## Ca-Ag compound CaAg3 in Pm-3m, cubic
r²SCAN results
volume: 20.6 Å³/atom

## BN in Fmm2, orthorhombic, 2D sheet, 5-layer
DFT-LDA results
remark: doubtful
mean electron effective mass: 0.53 m_e

## Zr2Ti2CN3 in R3m, rhombohedral, neutral titanium vacancy (V_Ti) (next to 6 N), 32-atom cell, μ_i = μ_i(pure element)
SevenNet-l3i5 (machine-learned potential) results
formation energy: 3.63 eV

## tantalum niobium nitride TaNb2N3 in R32, rhombohedral
rev-vdW-DF2 results
remark: doubtful: it includes the strain energy of another functional's geometry
formation energy: -1.38 eV/atom

## GaAlNP in P3m1, trigonal, (11-20) surface, d_slab = 5.2 Å
DFT-LDA results
mean distance to the nearest neighbour: 2.013 Å
distance between the film's outermost nuclei: 4.357 Å
shortest distance between two atoms: 1.785 Å

## Fe3Ni2 in P4/mmm, Co substituting for Fe (site 3 of 4), 8.33% Co
GGA-PBEsol results
largest spin moment on one atom: 2.670 μB

## InGa2B2P5 in I-4m2, tetragonal, (100) surface, d_slab = 3.6 Å
GGA-PBEsol results
mean distance to the nearest neighbour: 2.073 Å
distance between the film's outermost nuclei: 7.178 Å
shortest distance between two atoms: 1.879 Å

## Hf3C2N in Immm, orthorhombic, neutral nitrogen vacancy (V_N), supercell of 30 atoms
GGA-PBEsol results
mean outward shift of the defect site's first shell of neighbours: 0.069 Å
largest shift of a host atom: 0.097 Å

## molybdenum chromium nitride Mo3CrN4 in P-6m2, hexagonal, (11-20) surface, d_slab = 7.0 Å
GGA-PBEsol results
remark: doubtful
density of states within about 0.2 eV of the Fermi level: 0.606 states/eV per atom

## niobium tungsten oxide NbWO4 in Cmmm, orthorhombic
DFT-LDA results
density of states within about 0.2 eV of the Fermi level: 0.462 states/eV per atom
shear modulus (Hill average): 126.3 GPa
Young's modulus (Hill average): 331.8 GPa

## 6R-PbI2 in R-3m, sheet, 4 layers
PBE+D3(BJ) results
calculated band gap: 2.31 eV
experimental value: PbI2 (P63mc): optical gap = 2.58 eV (nanostructure, 3 layers, 3 nm, 4 K, exciton photoluminescence peak wavelength)

## zirconium titanium nitride ZrTi5N6 in P-3m1, trigonal
r²SCAN results
density of states within about 0.4 eV of the Fermi level: 0.377 states/eV per atom

## Al2SeS, sheet
GGA-PBEsol results
electron affinity: 4.07 eV

## Mg4Sn2SiGeN8 in P1, triclinic
PET-OMat-S+D3(BJ) (machine-learned potential) results
formation energy: -0.73 eV/atom

## B3 AlP
r²SCAN results
calculated widest gap near the Fermi level: 1.920 eV
calculated gap between filled and empty levels: 1.920 eV
experimental value: band gap = 2.45 eV (zincblende, 298 K, indirect)

## CdHgSTe in P3m1, trigonal, (11-20) surface, d_slab = 6.6 Å
GGA-PBE results
electron affinity: 4.13 eV

## lead cadmium tin telluride PbCdSnTe3 in P3m1, trigonal
GGA-PBEsol results
bulk modulus: 49 GPa

## HgP4 in P21/c
HSEsol results
calculated widest gap near the Fermi level: 1.243 eV
calculated gap between filled and empty levels: 1.243 eV

## barite-type KO4Cl, (001) surface, d_slab = 10.9 Å
GGA-PBE results
electron affinity: 1.44 eV

## GeSb2Te4 in R3m, rhombohedral, 2D sheet, 1 layer thick
GGA-PBE results
remark: doubtful: it includes the strain energy of another functional's geometry
formation energy: -0.10 eV/atom

## copper sulfide Cu2S, (001)-cut slab, around 8 angstroms thick, outermost copper swapped out for lithium
GGA-PBEsol results
calculated band gap: 0.48 eV

## Lu-Sc-Pt-Bi compound LuScPt2Bi2 in R3m, rhombohedral, (11-20) surface, d_slab = 9.3 Å
r²SCAN results
remark: doubtful: it includes the strain energy of another functional's geometry
surface energy: 1.12 J/m2

## β1-NiZn, neutral nickel vacancy (V_Ni), supercell of 32 atoms
GGA-PBE results
density of states within about 0.4 eV of the Fermi level: 0.409 states/eV per atom

## Co-Sn compound CoSn2 in I4/mcm, tetragonal, (101) surface, d_slab = 6.1 Å
DFT-LDA results
work function: 4.51 eV